When hexagonal BiAgSr (11-20) (P63mc, hexagonal) (7.3 Å film) is calculated with HISS, the calculated smallest direct gap is 0.470 eV. As measured, bulk CrLa2O6 (C2/c) has a band gap of 2.39 eV (powder, diffuse reflectance absorption edge). When monoclinic CrLa2O6 (001) (C2/c, monoclinic) (8.0 Å film) is calculated with hybrid DFT (HSE06), the calculated smallest direct gap is 3.672 eV. We ran HSEsol on a thin (001)-oriented layer of SrS (about 15 Å thick, with Cd for the outermost Sr) and found that its calculated smallest direct gap is 1.889 eV. When ZrSn2S2Se4 (C2/m) is calculated with DFT-LDA (remark: doubtful: the gap is so narrow that the bands may be crossed or inverted), the calculated smallest direct gap is 0.452 eV. When orthorhombic Hg3STe2 (010) (Cmc21, orthorhombic) (11.5 Å film) is calculated with hybrid DFT (HSE06), the calculated smallest direct gap is 1.119 eV. When hexagonal BiSnCs (11-20) (P63mc, hexagonal) (9.2 Å film) is calculated with hybrid DFT (HSE06), the calculated smallest direct gap is 0.838 eV. When orthorhombic MgBaSi (010) (Pnma, orthorhombic) (7.1 Å film) is calculated with hybrid DFT (HSE06), the calculated smallest direct gap is 0.176 eV. We ran DFT-LDA on monoclinic SnNaF2Cl (010) (P21/m, monoclinic) (9.9 Å film) and found that its calculated smallest direct gap is 3.745 eV. Experiment gives PbTe (rocksalt, Fm-3m) a smallest direct gap of 0.32 eV (300 K). When hexagonal PbTe (P63/mmc, hexagonal) is calculated with DFT-LDA (remark: doubtful: the gap is so narrow that the bands may be crossed or inverted), the calculated smallest direct gap is 0.187 eV. Experimentally, GaP0.5As0.5 (alloy, F-43m) has a smallest direct gap of 2.04 eV (polycrystal, 1e+17 carriers per cm³, 300 K, electroreflectance). When monoclinic ordered GaP0.5As0.5 (P21/m, monoclinic) is calculated with MS-B86bl, the calculated smallest direct gap is 0.703 eV. We ran DFT (r2SCAN) on monoclinic RuMgO4 (001) (P2/c, monoclinic) (5.0 Å film) (remark: doubtful: the gap is so narrow that the bands may be crossed or inverted) and found that its calculated smallest direct gap is 0.214 eV. When a two-dimensional crystal of rhombohedral TiCl2 (R3m, rhombohedral) (2 layers) is calculated with DFT-LDA, the calculated smallest direct gap is 1.113 eV. When orthorhombic AgRbO2 (100) (Cmcm, orthorhombic) (4.6 Å film) is calculated with hybrid DFT (HSE06), the calculated smallest direct gap is 3.191 eV. When monoclinic Al2PN (Cm, monoclinic) is calculated with DFT (PBEsol), the calculated smallest direct gap is 2.291 eV. As measured, GaAs0.6Sb0.4 (alloy, F-43m) has a band gap of 0.95 eV (298 K, E0 transition; flash-evaporated films and bulk samples, optical measurement). When tetragonal ordered GaAs0.6Sb0.4 (100) (I-4m2, tetragonal) (4.1 Å film) is calculated with HISS, the calculated smallest direct gap is 1.802 eV. When monoclinic ordered In0.75Ga0.25P0.25Sb0.75 (Cm, monoclinic) is calculated with hybrid DFT (HSE06), the calculated smallest direct gap is 0.377 eV and the hole mass (harmonic mean over directions) is 0.069 m_e. When antifluorite Li2S (110) (16.0 Å film) is calculated with HSE06@PBE, the calculated smallest direct gap is 4.443 eV. When cubic NiHfGe (F-43m, cubic) is calculated with HSE03, the calculated smallest direct gap is 1.548 eV and the hole mass (harmonic mean over directions) is 0.440 m_e. When the (100) surface of K2CdSbH (P21/m) (7.1 Å film) is calculated with vdW-DF2, the calculated smallest direct gap is 0.549 eV. When the (11-20) surface of ZrPd2O6 (P-31m) (7.6 Å film) is calculated with AM05 (remark: doubtful: the gap is so narrow that the bands may be crossed or inverted), the calculated smallest direct gap is 0.045 eV. Measurements on ZnSe (F-43m) find a band gap of 2.58 eV (298 K). When ZnSe (R3m) is calculated with mBEEF, the calculated smallest direct gap is 2.020 eV. When hexagonal BiAgBa (11-20) (P-6m2, hexagonal) (4.9 Å film) is calculated with DFT (PBEsol), the calculated smallest direct gap is 0.282 eV. When monoclinic In3P2As (010) (Cc, monoclinic) (12.6 Å film) is calculated with hybrid DFT (HSE06), the calculated smallest direct gap is 1.605 eV. When trigonal CoAgRb2Cl6 (P-3m1, trigonal) is calculated with hybrid DFT (HSE06), the calculated smallest direct gap is 2.776 eV. When rhombohedral AuK5P2 (11-20) (R-3m, rhombohedral) (8.3 Å film) is calculated with HISS+SOC, the calculated smallest direct gap is 0.387 eV. When trigonal HgCd2SSe2 (11-20) (P3m1, trigonal) (8.5 Å film) is calculated with hybrid DFT (HSE06), the calculated smallest direct gap is 1.938 eV. As measured, bulk Sc2Se3 (Fddd) has a band gap of 2.13 eV. When orthorhombic Sc2Se3 (001) (Fddd, orthorhombic) (11.4 Å film) is calculated with DFT (r2SCAN), the calculated smallest direct gap is 1.564 eV. When monoclinic Bi2ScSbTe6 (Pm, monoclinic) is calculated with HISS, the calculated smallest direct gap is 1.312 eV and the hole mass (harmonic mean over directions) is 0.226 m_e. We ran MGGAC on a two-dimensional crystal of orthorhombic ordered Sn0.5Ge0.5Te (Pmc21, orthorhombic) (2 layers) (remark: doubtful: the cells may differ in a second way, such as a distortion that only some of them made, so their differences needn't come from the stated change) and found that its calculated smallest direct gap is 0.826 eV. When bulk GaAgS2 (I-42d) is measured, the band gap is 2.7 eV. When chalcopyrite GaAgS2 (110) (I-42d, tetragonal) (12.0 Å film) is calculated with DFT (PBEsol), the calculated smallest direct gap is 1.617 eV. We ran hybrid DFT (HSE06) on monoclinic ordered Mg0.5Zn0.5SiO3 (001) (C2/c, monoclinic) (7.4 Å film) and found that its calculated smallest direct gap is 4.419 eV. We ran DFT (r2SCAN) on monoclinic ordered Hf0.5Ti0.5SSe (Pm, monoclinic) (remark: doubtful: the gap is so narrow that the bands may be crossed or inverted) and found that its calculated smallest direct gap is 0.188 eV.